DFT results

At the r2SCAN+U level, Sr2TiTaO6 (#2) shows a theoretical density of 6.52 g cm⁻³ and a decomposition energy (negative if stable) of -19 meV/atom.
In experiments on BaZnGe (P63/mmc), the volume is 27.68 Å³/atom (diffraction). According to r2SCAN, BaZnGe (#194) has a volume per atom of 27.6 Å³/atom.
At the DD-r2SCANH level, NaSi (P-43n) shows an offset of the lowest direct gap above the band gap computed with DD-r²SCANH of 0.03 eV.
At the r2SCAN level, nickel trifluoride (#149) shows a theoretical density of 4.74 g cm⁻³, a decomposition energy (negative if stable) of 27 meV/atom and a cohesive energy per atom of 3.75 eV atom⁻¹.
According to r2SCAN, U2SbN2 (#139) has a ΔHf of -1.49 eV atom⁻¹.
At the PBE level, K2MnCrO4 (#82) shows a magnetization M of 0.38 μ_B/atom.
At the r2SCAN level, Ba2FeSbO6 (Fm-3m) shows a volume per atom of 13.3 Å³/atom.
At the HSE06 level, K5AuP2 (#194) shows a calculated smallest direct gap of 1.29 eV.
According to r2SCAN, BaMg4GeSi2 (#123) has a ΔHf of -0.40 eV atom⁻¹.
According to rev-vdW-DF2, octasulfur monoxide (#2) has a magnetization M of 0.00 μ_B/atom.
At the r2SCAN level, Ti2Cu5In (#123) shows a volume per atom of 13.7 Å³/atom.
At the optB86b-vdW level, LiBiPoBr2 (#160) shows a volume per atom of 32.0 Å³/atom.